DFT results

AlCa<sub>3</sub>O (Pm-3m, no. 221)
functional: r2SCAN+rVV10
density of states within about 0.4 eV of the Fermi level: 0.523 states/eV per atom

HfCu<sub>2</sub>BaSe<sub>4</sub> (I222, no. 23), (001) surface plane, slab thickness = 4.2 Å
functional: DFT-r2SCAN
ionization potential: 5.38 eV

Bi<sub>4</sub>U<sub>3</sub>Y (Pm-3m, no. 221)
functional: DFT-HSE06
volume: 33.8 Å³ per atom

TiW2 (I4/mmm), (001) surface, 19.0 Å film
functional: DFT-HSE06
theoretical band gap: 0.00 eV

SnZnAg<sub>2</sub>O<sub>4</sub> (Pc, no. 7)
functional: DFT-r2SCAN
volume: 15.0 Å³ per atom

InAg<sub>2</sub>NaCl<sub>6</sub> (R3, no. 146), cadmium-on-indium substitution (Cd<sub>In</sub>), with 14.3% cadmium
functional: r2SCAN+D3(BJ)
net spin moment of the cell: 1 μB
largest spin moment on one atom: 0.108 μB

Zn<sub>2</sub>Hg<sub>2</sub>S<sub>3</sub>Te (Pm, no. 6), antimony-on-sulfur substitution (Sb<sub>S</sub>) (site 3 of 6), 1/12 substitution
functional: DFT-r2SCAN
lattice constant a: 7.230 Å
lattice constant b: 4.019 Å
lattice constant c: 13.77 Å
mean distance from the doped site to its 4 nearest neighbours: 2.652 Å
change in volume per atom: 0.800 %

Mo<sub>2</sub>NbSe<sub>6</sub>, free-standing 2D crystal
functional: r2SCAN+D3(BJ)
largest spin moment on one atom: 0.384 μB

TaZr<sub>2</sub>Se<sub>6</sub>, neutral zirconium monovacancy (V<sub>Zr</sub>) in a sheet, 36-atom simulation cell, with respect to the elemental phases
functional: SevenNet-0 (machine-learned potential)
formation energy: 3.76 eV

Sn<sub>2</sub>PdLa (Cmcm, no. 63)
functional: DFT-r2SCAN
volume: 25.4 Å³ per atom

Ga<sub>2</sub>Sr<sub>2</sub>Ge (C2/m, no. 12)
functional: PET-MAD-S 1.6 (machine-learned potential)
formation energy: -0.59 eV per atom

YLa<sub>2</sub>MgO (P4/mmm, no. 123), neutral yttrium-on-lanthanum antisite defect (Y<sub>La</sub>), supercell size: 30 atoms
functional: GAM
density of states within about 0.4 eV of the Fermi level: 1.167 states/eV per atom

Al<sub>5</sub>Ti<sub>2</sub>Zr (I4/mmm, no. 139), germanium-on-aluminum substitution (Ge<sub>Al</sub>) (next to 8 Al and 4 Zr), 1/25 substitution
functional: vdW-DF-C09
remark: doubtful: it includes the strain energy of another functional's geometry
substitution energy: 0.02 eV

PdY<sub>2</sub>Se (R-3m, no. 166)
functional: WC
remark: doubtful: it includes the strain energy of another functional's geometry
formation energy: -1.29 eV per atom

Pd<sub>3</sub>V (P6<sub>3</sub>/mmc, no. 194)
functional: MEAM (force field)
shear modulus (Hill average): 64.05 GPa
Young's modulus (Hill average): 175.2 GPa
elastic constant C11: 320.0 GPa
elastic constant C12: 188.1 GPa
elastic constant C13: 156.6 GPa
elastic constant C33: 340.9 GPa
measured: Pd3V (I4/mmm): shear modulus 75.5 GPa (ultrasonic sound velocities at 10 MHz)

scandium sesquitelluride (R-3c, no. 167), (0001) surface plane, slab thickness = 13.2 Å
functional: DFT-HSE06
theoretical band gap: 1.15 eV

Be<sub>2</sub>SeTe (P-4m2, no. 115), neutral beryllium interstitial (Be<sub>i</sub>), supercell size: 32 atoms
functional: DFT-r2SCAN
net spin moment of the cell: 0.000 μB
largest spin moment on one atom: 0.000 μB

Ni<sub>6</sub>GeTe<sub>2</sub> (I4mm, no. 107)
functional: DFT-PBEsol
lattice constant a: 3.679 Å
lattice constant c: 18.70 Å
density: 8.919 g/cm³
mean distance to the nearest neighbour: 2.479 Å
shortest distance between two atoms: 2.465 Å

AlPd<sub>2</sub> (I4/mmm, no. 139), (110) surface plane, slab thickness = 14.5 Å
functional: r2SCAN+rVV10
work function: 4.80 eV

Zn<sub>3</sub>CdS<sub>3</sub>Te (Cm, no. 8), (010) surface plane, slab thickness = 7.9 Å
functional: HSE12s
ionization potential: 6.31 eV

Ag<sub>3</sub>Na<sub>9</sub>Sb<sub>4</sub>O<sub>16</sub> (P2, no. 3)
functional: evGW0@PBEsol
theoretical band gap: 2.46 eV

CoTiGe<sub>2</sub> (P4/nmm, no. 129)
functional: DFT (LDA)
remark: doubtful: it includes the strain energy of another functional's geometry
formation energy: -0.52 eV per atom

perovskite rubidium calcium hydride, yttrium-on-calcium substitution (Y<sub>Ca</sub>), 1/8 substitution
functional: DFT (LDA)
remark: doubtful
net spin moment of the cell: 0.058 μB
largest spin moment on one atom: 0.013 μB

Cu<sub>8</sub>Y<sub>3</sub>Mg (Cm, no. 8), silver-on-copper substitution (Ag<sub>Cu</sub>) (site 3 of 4), 1/24 substitution
functional: DFT-HSE06
substitution energy: 0.05 eV

BNbO<sub>4</sub> (F-43m, no. 216)
functional: SevenNet-l3i5 (machine-learned potential)
longitudinal speed of sound in a polycrystal: 8.150 km/s
transverse speed of sound in a polycrystal: 3.359 km/s
elastic Debye temperature: 425.9 K

Pd<sub>2</sub>IrTe<sub>6</sub> (P-31m, no. 162)
functional: r2SCAN+SOC
remark: doubtful: it includes the strain energy of another functional's geometry
formation energy: -0.34 eV per atom

In3Au3PdSn2 (P3m1), Cd substituting for Sn (10-fold site), 1 in 8
functional: DFT-PBEsol
remark: doubtful
substitution energy: 0.00 eV

LuScCu2O2Se2 (P4mm), neutral Lu vacancy, 32-atom cell, from the pure elements
functional: DFT-PBEsol
remark: doubtful
formation energy: 6.92 eV

CrW<sub>2</sub>V<sub>5</sub> (I4/mmm, no. 139)
functional: DFT-r2SCAN
volume: 13.6 Å³ per atom

Al<sub>8</sub>Cu<sub>3</sub>Ag<sub>2</sub> (Cmmm, no. 65), neutral aluminum monovacancy (V<sub>Al</sub>) (10-fold site), supercell size: 26 atoms
functional: rMS-RPBEl
density of states within about 0.4 eV of the Fermi level: 0.269 states/eV per atom

hafnium trisulphide (P2<sub>1</sub>/m, no. 11), gallium-on-hafnium substitution (Ga<sub>Hf</sub>), 1/8 substitution
functional: DFT (LDA)
remark: doubtful: the moment doesn't fit the electron count, so bands are partly filled on this k-mesh
net spin moment of the cell: 0.884 μB
largest spin moment on one atom: 0.103 μB

Co<sub>4</sub>Ir (I4/mmm, no. 139), neutral hydrogen in an interstitial position (H<sub>i</sub>), supercell size: 25 atoms
functional: optPBE-vdW
density of states within about 0.4 eV of the Fermi level: 1.312 states/eV per atom
spin polarisation near the Fermi level: -27.72 %
net spin moment of the cell: 28.08 μB
largest spin moment on one atom: 1.628 μB